DFT results

| compound | space group | case | theory | remark | result | observed |
|---|---|---|---|---|---|---|
| TiSn2Pt2Se10 | C2/m | at 6 GPa | OFR2 | - | density of states within about 0.4 eV of the Fermi energy 0.216 states/eV per atom | - |
| In2Ta3S6 | R32, #155 | - | r2SCAN | - | density of states within about 0.4 eV of the Fermi energy 0.254 states/eV per atom | - |
| V3S2Te4 | P3m1, #156 | non-spin-polarized | LDA | - | density of states within about 0.4 eV of the Fermi energy 0.943 states/eV per atom | - |
| InCr4Te8 | F-43m, #216 | noncollinear tetrahedral spin configuration | PBEsol | - | density of states within about 0.4 eV of the Fermi energy 0.438 states/eV per atom; highest spin moment of any atom 2.789 μ_B; magnetic energy difference ΔE vs. the FM-start calculation 72.68 meV per Cr atom | - |
| NiIr2Cu21 | P2/m | - | r2SCAN+rVV10 | - | density of states within about 0.4 eV of the Fermi energy 0.498 states/eV per atom | - |
| Ge3Si6C5 | R3m, #160 | at 1 gigapascals | GFN1-xTB (tight binding) | doubtful: it relaxed to a cell whose proportions differ from the given one's by over 8% | density of states within about 0.4 eV of the Fermi energy 0.294 states/eV per atom | - |
| Ni4PdCoPt2Si4 | Amm2, #38 | (001) in-plane biaxial strain of -0.5% | HSE06 | - | density of states within about 0.4 eV of the Fermi energy 0.193 states/eV per atom; E_strain 0.610 meV/atom; average in-plane stress (tensile positive) -1.686 GPa | - |
| Bi2Cu4AgNi5 | Cm, #8 | - | HISS | - | density of states within about 0.4 eV of the Fermi energy 0.316 states/eV per atom | - |
| Zn3Hg2SnSe6 | C2, #5 | - | TM | - | density of states within about 0.4 eV of the Fermi energy 0.152 states/eV per atom | - |
| Ag4In3SbO4S4 | I4mm | - | PBEsol | - | density of states within about 0.4 eV of the Fermi energy 0.275 states/eV per atom | - |
| MnCoGe | Pnma | +3.38% shear strain between [100] and [001] | LDA | - | density of states within about 0.4 eV of the Fermi energy 0.800 states/eV per atom; near-E_F spin polarization -21.08 %; highest spin moment of any atom 2.829 μ_B | unstrained MnCoGe (Pnma): ordered moment 3.54 μB (for Mn, 1.2 K, neutron powder diffraction) |
| NiPtMo4 | P2/m, #10 | - | SG4 | - | density of states within about 0.4 eV of the Fermi energy 0.806 states/eV per atom | - |
| Pd5Ge | C2/m, #12 | - | r2SCAN | - | density of states within about 0.4 eV of the Fermi energy 0.668 states/eV per atom | - |
| Ru6Rh6CuNi3 | Fmm2 | - | r2SCAN+rVV10 | - | density of states within about 0.4 eV of the Fermi energy 1.253 states/eV per atom | - |
| Cu2MgO3 | Pmmn, #59 | +2.25% [001]/[010] shear strain | LDA | - | density of states within about 0.4 eV of the Fermi energy 0.385 states/eV per atom; E_strain 0.676 meV/atom; shear stress τ 1.011 GPa | - |
| ZnAg2GeSe3Te | Amm2, #38 | - | mTASK | - | density of states within about 0.4 eV of the Fermi energy 0.185 states/eV per atom | - |
| Cu2CoO3 | Pmmn | - | SCAN | doubtful | density of states within about 0.4 eV of the Fermi energy 0.219 states/eV per atom; near-E_F spin polarization -5.09 %; highest spin moment of any atom 2.584 μ_B | - |
| Hf2Ta2S5Se3 | P3m1 | at 1.5 GPa | LDA | - | density of states within about 0.4 eV of the Fermi energy 0.356 states/eV per atom | - |
| SnHfTe4 | P-3m1, #164 | at 8 gigapascals | r2SCAN+D3(BJ) | - | density of states within about 0.4 eV of the Fermi energy 0.334 states/eV per atom | - |
| La3Te4 | I-43d | - | HSE06 | - | density of states within about 0.4 eV of the Fermi energy 0.582 states/eV per atom | - |
| Ba2SrCu3In9 | Fmm2 | - | r2SCAN | - | density of states within about 0.4 eV of the Fermi energy 0.402 states/eV per atom | - |
| HgZn2Co3Zr3 | Amm2, #38 | - | r2SCAN | - | density of states within about 0.4 eV of the Fermi energy 0.699 states/eV per atom; near-E_F spin polarization -10.45 %; highest spin moment of any atom 1.607 μ_B | - |
| Fe9CrV2 | P4/mmm, #123 | - | PBEsol | doubtful: it relaxed to a cell whose proportions differ from the given one's by over 8% | density of states within about 0.4 eV of the Fermi energy 1.058 states/eV per atom; near-E_F spin polarization -28.89 %; G_VRH 126.3 GPa; VRH-averaged elastic modulus E 323.3 GPa; elastic tensor component C11 347.8 GPa; elastic tensor component C12 203.0 GPa | - |
| Nb2W2S7Se | P3m1 | +5.4% shear strain between [1-100] and [0001] | GFN1-xTB (tight binding) | - | density of states within about 0.4 eV of the Fermi energy 0.549 states/eV per atom | - |
| Ga3Co4V | Cmcm, #63 | at 2.5 gigapascals | PBEsol | - | density of states within about 0.4 eV of the Fermi energy 0.745 states/eV per atom; near-E_F spin polarization 28.94 %; highest spin moment of any atom 0.540 μ_B | - |
| GaCo2V | Fm-3m, #225 | - | r2SCAN | - | density of states within about 0.4 eV of the Fermi energy 0.351 states/eV per atom; near-E_F spin polarization 81.10 %; highest spin moment of any atom 1.081 μ_B | - |
| Sc5Ge3 | P63/mcm | - | r2SCAN | doubtful: the average over energy may be far from the value at the Fermi level itself, and can even change the other way | density of states within about 0.4 eV of the Fermi energy 0.577 states/eV per atom | - |
| Pb2Rb2KCl8 | P-1, #2 | - | r2SCAN | doubtful: the average over energy may be far from the value at the Fermi level itself, and can even change the other way | density of states within about 0.4 eV of the Fermi energy 0.278 states/eV per atom | - |
| PtCoMg4Ba2 | Amm2, #38 | Amm2-ordered, unlike-pair fraction 44% | SOGGA11 | - | density of states within about 0.4 eV of the Fermi energy 0.892 states/eV per atom; near-E_F spin polarization -25.84 %; highest spin moment of any atom 0.757 μ_B | - |
| MgCd2Y3Au2Ag | Ama2 | - | PBEsol | - | density of states within about 0.4 eV of the Fermi energy 0.670 states/eV per atom; energy per atom referenced to the Amm2-ordered phase with 67% unlike pairs 2.735 meV/atom | - |
| MnBa3Sb2O6 | P-3m1, #164 | at 6 gigapascals | HLE17 | - | density of states within about 0.4 eV of the Fermi energy 0.203 states/eV per atom; near-E_F spin polarization 16.56 %; highest spin moment of any atom 4.506 μ_B | - |
| Pb7Bi3O2 | I4/mmm | - | PBEsol | doubtful | density of states within about 0.4 eV of the Fermi energy 0.328 states/eV per atom | - |